Simulation summary

With r2SCAN+rVV10, we obtain for Sr3Yb2As3 (P63/mcm) a cell volume per atom of 28.2 Å³ per atom.
With r²SCAN, we obtain for LiTiW3Si8N16 (P63/mmc) a cell volume per atom of 10.5 Å³ per atom.
With HSEsol, we obtain for Li10Mg4MoN8 (No. 119) a cell volume per atom of 10.2 Å³ per atom.
Calculations on BaZn3Al2 (No. 62) with r²SCAN yield a cell volume per atom of 20.5 Å³ per atom.
With r2SCAN+D4, we obtain for TiNbTe4 (No. 12) (nonmagnetic calculation) a cell volume per atom of 27.6 Å³ per atom.
Calculations on ordered Cs1.75Li0.25PtBr2Cl4 (No. 3) with HSEsol yield a cell volume per atom of 30.9 Å³ per atom.
Calculations on KAg23Ni7InF48 (P-1) with r2SCAN+U yield a cell volume per atom of 13.7 Å³ per atom.
Calculations on ordered CdSn0.5Ge0.5N2 (No. 7) with r2SCAN+rVV10 yield a cell volume per atom of 14.2 Å³ per atom.
With r2SCAN+rVV10, we obtain for LiAs3O8 (No. 13) a cell volume per atom of 9.2 Å³ per atom.
Calculations on BaBeSe2 (No. 122) with r2SCANh yield a cell volume per atom of 25.1 Å³ per atom.
With r²SCAN, we obtain for Ta6B4C5 (No. 12) (nonmagnetic calculation) a cell volume per atom of 10.1 Å³ per atom.
Calculations on CsGeOF (No. 33) with HSE yield a cell volume per atom of 26.3 Å³ per atom.
With r²SCAN, we obtain for ZnScGaO4 (No. 10) (nonmagnetic calculation) a cell volume per atom of 11.3 Å³ per atom.
Calculations on V4Pd2C3 (P-3m1) with r²SCAN yield a cell volume per atom of 10.9 Å³ per atom.
With HSE, we obtain for Tm2(CN2)3 (No. 167) a cell volume per atom of 15.5 Å³ per atom.
Calculations on Gd2S3 (No. 62) with r²SCAN yield a cell volume per atom of 22.2 Å³ per atom. Measurements on Gd2S3 (Pnma) find a volume of 22.06 Å³/atom (293 K, diffraction).
Calculations on SmTiO2N (No. 7) with r²SCAN yield a cell volume per atom of 11.8 Å³ per atom.
With r2SCAN+U, we obtain for CaMnFeO4 (No. 174) a cell volume per atom of 10.9 Å³ per atom.
With r²SCAN, we obtain for TiTa2CO2 (No. 38) a cell volume per atom of 11.4 Å³ per atom.
Calculations on Pb2HfO6 (No. 14) with r2SCAN+rVV10 yield a cell volume per atom of 12.7 Å³ per atom.
With r2SCAN+rVV10, we obtain for KRh14Te2 (No. 123) a cell volume per atom of 16.7 Å³ per atom.
Calculations on EuRu2P2 (No. 139) with r²SCAN yield a cell volume per atom of 17.4 Å³ per atom.
With r²SCAN, we obtain for Ag2BiCu4O8 (No. 65) a cell volume per atom of 12.9 Å³ per atom.
Calculations on La5Cu3GaSi4BrF (No. 166) with r2SCAN+rVV10 yield a cell volume per atom of 22.3 Å³ per atom.
Calculations on YCu2InO4 (No. 164) with r²SCAN yield a cell volume per atom of 14.5 Å³ per atom.
With r²SCAN, we obtain for Fe2CoSi3 (No. 65) a cell volume per atom of 10.3 Å³ per atom.
With HSE, we obtain for CrVO3 (No. 148) a cell volume per atom of 9.8 Å³ per atom.
With r2SCAN+rVV10, we obtain for MoZn4In7Sn4Sb15I (No. 1) a cell volume per atom of 32.3 Å³ per atom.
With r²SCAN, we obtain for Sc3Zr6Ga2Ge6Te (No. 59) a cell volume per atom of 19.7 Å³ per atom.
Calculations on Tl3ScIn2Se6 (No. 12) with r2SCAN+rVV10 yield a cell volume per atom of 26.5 Å³ per atom.
With r²SCAN, we obtain for CrAl2C2 (No. 122) (nonmagnetic calculation) a cell volume per atom of 11.0 Å³ per atom.
With r2SCAN+U, we obtain for MoO3 (No. 62) a cell volume per atom of 14.1 Å³ per atom. In the lab, MoO3 (P21/c) shows a volume of 13.18 Å³/atom (diffraction).